Measurements on CdZn3Se4 (alloy, F-43m) find a band gap of 2.46 eV (film, 15 K, photoluminescence). Calculations on CdZn₃Se₄ (Cm) with LDA yield a calculated lowest direct bandgap of 0.945 eV.
In experiments on unstrained GeO2 (rutile, P42/mnm), the band gap is 4.68 eV (10 K, optical absorption). Calculations on rutile GeO₂ (P4₂/mnm) (+3% biaxial strain in the (001) plane) with HSE03 yield a calculated lowest direct bandgap of 3.049 eV.
In experiments on Sr3NBi (Pm-3m), the optical gap is 0.89 eV (at an unstated temperature, by diffuse reflectance, on a powder). Calculations on Sr3NBi (Pm-3m) with LDA yield a calculated lowest direct bandgap of 0.163 eV.
Experimentally, BN (hexagonal (layered), P63/mmc) has a smallest direct gap of 6.42 eV (film, 300 K, photocurrent excitation spectroscopy). With GW (G0W0 from PBE), we obtain for c-BN (+2.4% uniaxial strain along [110]) a calculated lowest direct bandgap of 10.59 eV.
In the lab, unstrained SrS (NaCl structure, Fm-3m) shows a smallest direct gap of 4.83 eV (2 K, at X). Calculations on SrS (Fm3̄m) (on the lattice of BaS) with r²SCANh yield a calculated lowest direct bandgap of 4.072 eV.
When unstrained BaTiO3 (tetragonal, P4mm) is measured, the smallest direct gap is 3.05 eV (single crystal, 298 K, from k^2 extrapolation, optical absorption edge). With r2SCAN, we obtain for rhombohedral BaTiO₃ (+3% uniaxial strain along [0001], other dimensions held) a calculated lowest direct bandgap of 3.409 eV.
With vdW-DF2, we obtain for K2NiF4-type Cs2CdCl4 (I4/mmm) a calculated lowest direct bandgap of 2.909 eV.
Experimentally, ZnSe (F-43m) has a band gap of 2.69 eV (direct). With GW (G0W0 from PBE), we obtain for zinc blende ZnSe (F4̄3m) a calculated lowest direct bandgap of 2.356 eV.
In the lab, unstrained CdSe (zincblende, F-43m) shows a band gap of 1.7 eV (300 K). Calculations on sphalerite-type CdSe (+1.6% biaxial strain in the (001) plane) with GW (G0W0 from PBE) yield a calculated lowest direct bandgap of 1.161 eV.
Calculations on KZnP (P-6m2) with HSE06@PBE yield a calculated lowest direct bandgap of 1.802 eV.
Measurements on ZnF2 (P42/mnm) at ambient pressure find a band gap of 7.0 eV. Calculations on rutile ZnF₂ (at 4 GPa) with HSE06 yield a calculated lowest direct bandgap of 6.105 eV.
Calculations on sinoite (Si₂N₂O) (at 6 GPa) with AM05 yield a calculated lowest direct bandgap of 5.802 eV.
With HSE06, we obtain for Mg2SSe (P3m1) a calculated lowest direct bandgap of 3.889 eV.
When NaNO2 (Imm2) is measured, the optical gap is 3.14 eV (293 K). Calculations on ferroelectric NaNO₂ with HSE06@PBE yield a calculated lowest direct bandgap of 4.534 eV.
Experimentally, unstrained KTaO3 (Pm-3m) has a smallest direct gap of 4.35 eV (single crystal, spectroscopic ellipsometry). With HSE06@PBE, we obtain for perovskite KTaO₃ (+2% biaxial strain in the (001) plane, other dimensions held) a calculated lowest direct bandgap of 4.441 eV.
When Al0.5In0.5N (alloy, wurtzite, P63mc) is measured, the optical gap is 2.56 eV (film, sputtered on sapphire, degenerate n-type 10^20-10^21 cm-3, Burstein-Moss shifted). Calculations on InAlN₂ (P3m1) (+1.6% biaxial strain in the (0001) plane) with HSE06@PBE yield a calculated lowest direct bandgap of 2.059 eV.
Calculations on antifluorite Na₂S with PBE yield a calculated lowest direct bandgap of 2.341 eV.
With GW (G0W0 from PBE), we obtain for CaC2-I (I4/mmm) a calculated lowest direct bandgap of 4.319 eV.
Experimentally, unstrained NaBr (rock-salt, Fm-3m) has a band gap of 7.5 eV (approximate). With HSE06@PBE, we obtain for rock salt NaBr (Fm3̄m) (+2% uniaxial strain along [001], other dimensions held) a calculated lowest direct bandgap of 5.234 eV.
In the lab, B (amorphous) shows a smallest direct gap of 1.38 eV (film, from spectral dependence of imaginary permittivity, optical constants). Calculations on alpha-rhombohedral B with GW (G0W0 from PBE) yield a calculated lowest direct bandgap of 2.248 eV.
Calculations on tetragonal perovskite PbTiO₃ (-1.6% biaxial strain in the (001) plane) with PBE+U yield a calculated lowest direct bandgap of 2.829 eV.
Calculations on KMgH3 (Pm-3m) with PBE yield a calculated lowest direct bandgap of 4.528 eV.
With HSE06, we obtain for ScAlN2 (P3m1) (-3% biaxial strain in the (0001) plane) a calculated lowest direct bandgap of 4.295 eV.
When BeTe (F-43m) at ambient pressure is measured, the smallest direct gap is 4.2 eV. Calculations on zinc blende BeTe (at 1.5 GPa) with PBEsol yield a calculated lowest direct bandgap of 3.569 eV.